{"formula": "SrPbSe2", "sg": "R-3m", "case": "(11-20) surface plane, d_slab = 4.4 Å", "xc": "PBEsol", "ionization energy [eV]": 4.7}
{"formula": "RuPtNiAl3", "sg": "P4mm", "xc": "r2SCAN", "density of states within about 0.2 eV of the Fermi level [states/eV per atom]": 0.272}
{"formula": "Hf2Ta2S3Se5", "sg": "Pm", "xc": "r2SCAN+D3(BJ)", "computed band gap [eV]": 0.0}
{"formula": "Hf3S2SeTe3", "sg": "R3", "case": "2D sheet, 2L", "xc": "r2SCAN+D3(BJ)", "mean distance to the nearest neighbour [Å]": 2.667, "height between the outermost atoms [Å]": 9.775, "mean spacing of the layers [Å]": 6.452}
{"formula": "Sr2Ni9Ga", "sg": "Cmmm", "case": "substitutional Al on the Ga site (Al(Ga)), on 1 of 4 sublattice sites", "xc": "PET-OMat-S (machine-learned potential)", "substitution energy [eV]": -0.1}
{"formula": "Ga3Al2P2As3", "sg": "Cm", "case": "neutral Al-on-As antisite (next to 3 Al and 1 Ga), 30-atom cell, from the pure elements", "xc": "SevenNet-0 (machine-learned potential)", "formation energy [eV]": 2.2}
{"formula": "SrScCuSeTe2", "sg": "Cmcm", "case": "(1 1 0) surface plane, d_slab = 7.9 Å", "xc": "rev-vdW-DF2", "electron affinity [eV]": 3.8}
{"formula": "MnRu5Ga4", "sg": "P4/mmm", "xc": "PBEsol", "volume [Å³/atom]": 13}
{"formula": "InAl6P4As3", "sg": "R3m", "case": "neutral vacancy on the As sublattice (V(As)) (site 3 of 3), relative to the pure elements, supercell of 42 atoms", "xc": "r2SCAN", "formation energy [eV]": 4.5}
{"formula": "Ta2RuCo5", "sg": "Cmmm", "xc": "r2SCAN+rVV10", "density of states within about 0.4 eV of the Fermi level [states/eV per atom]": 0.908}
{"formula": "Sr2Ca2Au", "sg": "C2/m", "case": "neutral vacancy on the Ca sublattice (V(Ca)) (site 2 of 2), supercell size: 30 atoms", "xc": "vdW-DF-C09", "remark": "doubtful: a label or description may not fit the structure that was computed", "density of states within about 0.4 eV of the Fermi level [states/eV per atom]": 0.859}
{"formula": "FePd6Au5", "sg": "Cmmm", "xc": "r2SCAN", "formation energy [eV/atom]": -0.1}
{"formula": "Cs2SrSn2Se4", "sg": "C2/m", "xc": "PBEsol+D3", "remark": "doubtful: it includes the strain energy of another functional's geometry", "formation energy [eV/atom]": -1.1}
{"formula": "Ba5V5O14", "sg": "P-3m1", "case": "substitutional Lu on the Ba site (Lu(Ba)) (9-fold site), on 1 of 5 sublattice sites", "xc": "r2SCAN", "remark": "doubtful", "substitution energy [eV]": 1.0}
{"formula": "eta-Ti4Ni2O", "xc": "HSE06", "density of states within about 0.4 eV of the Fermi level [states/eV per atom]": 0.395, "spin polarisation near the Fermi level [%]": 25.74, "largest spin moment on one atom [μB]": 0.560}
{"formula": "ZnP2", "sg": "Pna21", "xc": "MACE-MPA-0 (machine-learned potential)", "volume [Å³/atom]": 20, "experimental value": "ZnP2 (P41212): volume 19.99 Å³/atom (diffraction)"}